We ran r²SCAN on Ca4 P6 Pd5 Pt1 (No. 71) and found that its magnetic moment per atom is 0.00 Bohr magnetons per atom. When zinc-blende GaP (F-43m) is calculated with r2SCAN, without spin-orbit coupling, over all directions, the electron effective mass is 0.34 m_0. Measurements on GaP (F-43m) find an electron mass of 0.35 m_e (298 K). When Co2 Mn5 (No. 166) is calculated with r²SCAN, the maximum magnetic moment on an individual atom is 3.48 Bohr magnetons, the Js is 0.00 T and the absolute spin polarisation at the Fermi level is 0.00 %. We ran strained cells' levels (r2SCAN, without spin-orbit coupling) on Ag2ZnSnTe4 (I-4) and found that its deformation potential E_def of the valence band is 2.9 eV. We ran r²SCAN on KMgAsO4 (R-3) and found that its E_form is -2.16 eV/atom. When Co1 Cu1 Sc2 Sn2 (No. 26) is calculated with r2SCAN+rVV10, the E_form is -0.50 eV/atom. We ran r²SCAN on O1 Sc5 (No. 15) and found that its ratio of the two largest principal plasma energies (smaller/larger) is 0.80, its flat-surface solar absorptance is 48 %, its visible light transmittance of a film 10 nm thick is 31 %, its plasmonic figure of merit −ε′/ε″ at 633 nm is 0.00, its reflectance at 633 nm is 48 % and its polarization-dependent reflectance difference (633 nm) is 2 points. When potassium metastannate (No. 62) is calculated with r²SCAN, the ρ is 3.88 g/cm³, the E_hull (compound itself excluded from the hull) is -22 meV per atom and the E_coh is 4.03 eV/atom. Experimentally, it has a density of 3.83 g/cm³ (X-ray density, X-ray diffraction). We ran RPBE on CrB-type ZrPd (compare: elements) and found that its GGA-RPBE atomic volume is 19.67 Å³ per atom and its energy of formation E_f at the RPBE level is -0.644 eV/atom. When ZrPd (Cm) is measured, the formation enthalpy is -122.6 kJ/mol, or -0.6353 eV/atom (high-temperature mixing calorimetry at 1400 K). We ran r2SCAN+U on 9R-barium manganese trioxide (No. 166) (remark: without scattering by spins) and found that its lattice thermal conductivity along the a axis at 300 K from the Boltzmann transport equation with r2SCAN+U is 5.94 W/(m·K), its r2SCAN+U phonon thermal conductivity in the b direction at 300 K from the Boltzmann transport equation is 5.94 W/(m·K), its c-axis lattice thermal conductivity at 300 K from the Boltzmann transport equation with r2SCAN+U is 7.13 W/(m·K), its maximum directional κL at 300 K from the r2SCAN+U phonon Boltzmann transport equation is 7.13 W/(m·K) and its directionally averaged isotopically pure lattice thermal conductivity κ_lat at 300 K from the Boltzmann transport equation with r²SCAN+U is 6.36 W/(m·K). When As1 Cr1 La1 O6 (No. 9) is calculated with r2SCAN+U, the magnetic moment per atom is 0.00 Bohr magnetons per atom. When the (111) surface of Hf2BC (Cmcm) is calculated with r²SCAN, the E_vac − EF is 3.79 eV.